{"compound": "trigonal In2AlAs3", "space_group": "P3m1", "system": "neutral vacant Al site (site 1 of 2), 48-atom cell", "method": "PBE", "largest on-site spin moment [Bohr magnetons]": 0.174}
{"compound": "cubic VFeCoAl (110) surface", "space_group": "F-43m", "system": "5.9 Å film", "method": "LDA", "net spin moment [μB per atom]": 0.00}
{"compound": "monoclinic Ta4Nb2N3", "space_group": "C2/m", "method": "rev-vdW-DF2", "density of states within about 0.4 eV of the Fermi energy [states/eV per atom]": 0.400}
{"compound": "Si3Sn", "space_group": "P-4m2", "system": "As substituting for Si (next to 4 Si), under +1.6% of biaxial strain in the (001) plane, 1 in 24", "method": "HSE06", "calculated largest energy gap near the Fermi level [eV]": 0.543, "calculated energy gap between occupied and unoccupied states [eV]": 0.000}
{"compound": "GaAs", "space_group": "I-4m2", "system": "neutral As vacancy, under +1% of biaxial strain in the (001) plane, 32-atom cell, As-rich", "method": "PBE", "remark": "doubtful", "E_f [eV]": 3.23}
{"compound": "orthorhombic Sc2InY2N5 (010) surface", "space_group": "Immm", "system": "9.3 Å film", "method": "revTPSS", "VBM depth below vacuum [eV]": 3.59}
{"compound": "SrCu2B2O6", "space_group": "I4/mcm", "method": "SCAN", "remark": "not the ground state", "largest on-site spin moment [Bohr magnetons]": 0.663}
{"compound": "simple cubic germanium", "system": "neutral N interstitial, 32-atom cell", "method": "RPBE", "density of states within about 0.4 eV of the Fermi energy [states/eV per atom]": 0.492}
{"compound": "monoclinic ordered Pt3Si0.5Ge1.5", "space_group": "C2/m", "method": "PBEsol", "density of states within about 0.4 eV of the Fermi energy [states/eV per atom]": 0.351, "energy of mixing ΔE_mix (reference states: Pt3Ge2 and Pt3Si2, both in space group Cmcm) [meV atom⁻¹]": 6.230}
{"compound": "Mo3ReS8", "space_group": "Pmm2", "system": "neutral Re-on-Mo antisite (site 1 of 3), 24-atom cell", "method": "PBE", "density of states within about 0.4 eV of the Fermi energy [states/eV per atom]": 0.225}
{"compound": "tetragonal ZrSiS (zirconium silicon sulfide)", "space_group": "P4/nmm", "method": "PET-MAD-S 1.6+D3(BJ) (machine-learned potential)", "mean atomic volume [Å³/atom]": 16.8, "experiment": "volume 16.86 Å³/atom (diffraction)"}
{"compound": "tetragonal Pb3Si2C", "space_group": "I-4m2", "system": "neutral antisite Pb on the Si sublattice, 30-atom cell", "method": "PBE", "density of states within about 0.4 eV of the Fermi energy [states/eV per atom]": 0.241}